{"compound": "Nd2O2Te", "space_group": "I4/mmm", "method": "HSE06 hybrid DFT", "remark": "4f levels left out", "theoretical electronic band gap [eV]": 2.31}
{"compound": "CrMnCdO4", "space_group": "C2/c", "method": "r2SCAN+U", "theoretical electronic band gap [eV]": 1.36}
{"compound": "ZrNCl", "space_group": "R-3m", "experiment": "band gap = 3.0 eV", "method": "HSE06 hybrid DFT", "theoretical electronic band gap [eV]": 2.73}
{"compound": "RbAsO2", "space_group": "Pbcm", "method": "DFT (PBE)", "theoretical electronic band gap [eV]": 3.93}
{"compound": "half-Heusler BiNiSc", "space_group": "F-43m", "method": "HSE06 hybrid DFT", "theoretical electronic band gap [eV]": 0.27}
{"compound": "Ir3Y4", "space_group": "I-43d", "method": "DFT (PBE)", "theoretical electronic band gap [eV]": 0.00}
{"compound": "TaCs3Te4", "space_group": "P-42_1c", "method": "HSE06 hybrid DFT", "theoretical electronic band gap [eV]": 2.34}
{"compound": "BeMgCaN2", "space_group": "P4/nmm", "method": "HSE06 hybrid DFT", "theoretical electronic band gap [eV]": 2.05}
{"compound": "Zn6Cu9Mn2Ce2", "space_group": "R-3m", "method": "DFT (PBE)", "theoretical electronic band gap [eV]": 0.00}
{"compound": "CoBaO3", "space_group": "Cmc2_1", "method": "r2SCAN+U", "theoretical electronic band gap [eV]": 1.45}
{"compound": "W4GeTe", "space_group": "Pmma", "method": "DFT (PBE)", "theoretical electronic band gap [eV]": 0.00}
{"compound": "AlNaI4", "space_group": "F222", "method": "DFT (PBE)", "theoretical electronic band gap [eV]": 3.64}